First-principles data

Task: estimate the r2SCAN+rVV10 result for C6H14N4 (space group C2/c).
Answer: volume 8.1 Å³/atom
When it is measured, the volume is 8.75 Å³/atom (120 K, diffraction).